formula; symmetry; case; lab value; method; remark; result
K2Te; Fm-3m; neutral Te vacancy, 24-atom cell; -; HSE06@PBE; -; "calculated widest gap in the density of states around EF 1.623 eV; calculated energy gap between occupied and unoccupied states 1.168 eV"
MgCdIn4S8; F-43m, cubic; -; -; mBJ; -; "calculated widest gap in the density of states around EF 2.893 eV; calculated energy gap between occupied and unoccupied states 2.893 eV"
MgO; I4/mmm; P substituting for O, under +0.8% of biaxial strain in the (001) plane, 1 in 27; undoped MgO (rock-salt, Fm-3m): band gap = 7.8 eV (approximate); DFT-PBE; -; "calculated widest gap in the density of states around EF 2.590 eV; calculated energy gap between occupied and unoccupied states 0.000 eV"
GeSi2N4; Cc, monoclinic; neutral N vacancy defect (site 2 of 4), 28 atoms/cell; -; LAK; -; "calculated widest gap in the density of states around EF 1.082 eV; calculated energy gap between occupied and unoccupied states 0.943 eV"
M-YTaO4; C2/c; neutral Ta vacancy, 24-atom cell; undoped YTaO4 (C2/c): band gap = 5.0 eV (transmittance); DFT-PBE; -; "calculated widest gap in the density of states around EF 3.401 eV; calculated energy gap between occupied and unoccupied states 0.108 eV"
K2TaNbO6; Fm-3m, cubic; -; KTa0.5Nb0.5O3 (alloy): band gap = 3.6 eV; SCAN; -; "calculated widest gap in the density of states around EF 2.183 eV; calculated energy gap between occupied and unoccupied states 2.183 eV"
In2AlN3; Cmc2_1, orthorhombic; neutral In-on-Al antisite, 36 atoms/cell; -; PBE0@PBE; -; "calculated widest gap in the density of states around EF 2.475 eV; calculated energy gap between occupied and unoccupied states 2.475 eV"
MgZnCl4; C2/m, monoclinic; in-plane biaxial strain of +1.6%, (100) orientation ({0001} in the parent hexagonal cell); -; vdW-DF-C09; -; "calculated widest gap in the density of states around EF 4.442 eV; calculated energy gap between occupied and unoccupied states 4.442 eV"
Sn2S3Se; Imm2; neutral Se vacancy, 24-atom cell; -; mBJ; -; "calculated widest gap in the density of states around EF 0.906 eV; calculated energy gap between occupied and unoccupied states 0.906 eV"
YTeF; R-3m; neutral F vacancy, 24-atom cell; -; DFT-PBE; -; "calculated widest gap in the density of states around EF 0.293 eV; calculated energy gap between occupied and unoccupied states 0.000 eV"
YBiTe3; R3m, rhombohedral; I substituting for Te (next to 3 Bi and 3 Y), +0.8% equibiaxial strain parallel to (0001), I doping level 16.7%; -; PBE+D3(BJ); -; "calculated widest gap in the density of states around EF 0.218 eV; calculated energy gap between occupied and unoccupied states 0.000 eV"
Zn2SSe; P-4m2, tetragonal; -; -; PBE0@PBE; -; "calculated widest gap in the density of states around EF 3.245 eV; calculated energy gap between occupied and unoccupied states 3.245 eV"
Sr2NiWO6; I4/m; N substituting for O (6-fold site), 16.7% N; undoped Sr2NiWO6 (I4/m): band gap = 3.17 eV (powder, diffuse reflectance); DFT-PBEsol; -; "calculated widest gap in the density of states around EF 0.372 eV; calculated energy gap between occupied and unoccupied states 0.000 eV"
ScAl3N4; Pm-3m, cubic; neutral N vacancy defect (next to 6 Al), 32 atoms/cell; -; r2SCAN+D3(BJ)-ATM; -; "calculated widest gap in the density of states around EF 2.589 eV; calculated energy gap between occupied and unoccupied states 0.000 eV"
Al4AsSb3; I-42m, tetragonal; -; -; SCAN; -; "calculated widest gap in the density of states around EF 1.307 eV; calculated energy gap between occupied and unoccupied states 1.307 eV"
Tl3AsS3; R3m; -; -; mBJ; -; "calculated widest gap in the density of states around EF 1.396 eV; calculated energy gap between occupied and unoccupied states 1.396 eV"
YGaAlN3; Cc, monoclinic; Sn substituting for Ga, 25% Sn-doped; -; DFT-r2SCAN; -; "calculated widest gap in the density of states around EF 2.644 eV; calculated energy gap between occupied and unoccupied states 0.000 eV"
CdMgS2; P3m1, trigonal; Ga substituting for Cd, substituted fraction x = 1/9; -; HSEsol; -; "calculated widest gap in the density of states around EF 2.223 eV; calculated energy gap between occupied and unoccupied states 0.000 eV; largest on-site spin moment 0.132 μ_B"
Ta3NbO10; Amm2, orthorhombic; neutral Ta vacancy defect (site 1 of 3), 28 atoms/cell; -; RPBE; -; "calculated widest gap in the density of states around EF 1.251 eV; calculated energy gap between occupied and unoccupied states 0.000 eV"
NaBiS2; R-3m, rhombohedral; neutral interstitial S, 28 atoms/cell; NaBiS2 (alloy, Fm-3m): band gap = 1.4 eV (nanostructure, optical absorption); DFT-PBEsol; -; "calculated widest gap in the density of states around EF 1.204 eV; calculated energy gap between occupied and unoccupied states 1.204 eV"
SnSiC2; P63mc; neutral Sn vacancy, 32-atom cell; -; PBE0; doubtful: the moment doesn't fit the electron count, so bands are partly filled on this k-mesh; "calculated widest gap in the density of states around EF 0.625 eV; calculated energy gap between occupied and unoccupied states 0.000 eV; net spin magnetic moment per cell 1.492 μ_B; largest on-site spin moment 0.406 μ_B"
BaHfO2S; P4mm; neutral Hf interstitial, 30-atom cell; -; DFT-PBE; -; "calculated widest gap in the density of states around EF 2.552 eV; calculated energy gap between occupied and unoccupied states 0.000 eV"
3R-AgInO2; -; -; optical gap = 2.1 eV (from a Tauc plot, at an unstated temperature, by diffuse reflectance, on a powder); HSE06+D3(BJ); -; "calculated widest gap in the density of states around EF 1.665 eV; calculated energy gap between occupied and unoccupied states 1.665 eV"
PbSnO2; P4/nmm, tetragonal; neutral Sn-on-Pb antisite, 32-atom supercell at +1.6% (001) epitaxial strain; -; rev-vdW-DF2; -; "calculated widest gap in the density of states around EF 0.884 eV; calculated energy gap between occupied and unoccupied states 0.884 eV"
α-Si3N4; P31c; -; optical gap = 5.6 eV (powder, diffuse reflectance edge); B3LYP; -; "calculated widest gap in the density of states around EF 6.607 eV; calculated energy gap between occupied and unoccupied states 6.607 eV"
Sc4Y2O9; R3, rhombohedral; N substituting for O (site 3 of 5), 11.1% N-doped; -; PBE0; doubtful; calculated widest gap in the density of states around EF 3.332 eV
Cu2GaAlSe4; I-4; -; CuAl0.5Ga0.5Se2 (alloy): band gap = 2.21 eV (single crystal, 10 K, from A exciton series, wavelength-modulated reflectivity); PW91; -; "calculated widest gap in the density of states around EF 0.401 eV; calculated energy gap between occupied and unoccupied states 0.401 eV"
TeSe5; P1; neutral Te-on-Se antisite (site 2 of 6), 36-atom cell; -; PBE0@PBE; doubtful: the k-points may have missed a band edge, or a crossing of bands; "calculated widest gap in the density of states around EF 1.966 eV; calculated energy gap between occupied and unoccupied states 1.966 eV"
GaAl3O6; Cm, monoclinic; -; GaAl3O6 (alloy, R-3c): band gap = 7.88 eV (film, XPS energy-loss onset); HSE06@PBE; -; "calculated widest gap in the density of states around EF 5.376 eV; calculated energy gap between occupied and unoccupied states 5.376 eV"
W2Se3Te; P3m1; -; -; HSE06@PBE; -; "calculated widest gap in the density of states around EF 1.296 eV; calculated energy gap between occupied and unoccupied states 1.296 eV"
Al3InN4; Pm-3m, cubic; C substituting for N (next to 6 Al), 12.5% C-doped; -; HSEsol; doubtful; "calculated widest gap in the density of states around EF 3.133 eV; net spin magnetic moment per cell 0.393 μ_B; largest on-site spin moment 0.128 μ_B"
W2Se3S; -; As substituting for S in a sheet, 25% As-doped; -; HSEsol; -; "calculated widest gap in the density of states around EF 1.538 eV; calculated energy gap between occupied and unoccupied states 0.512 eV; largest on-site spin moment 0.155 μ_B"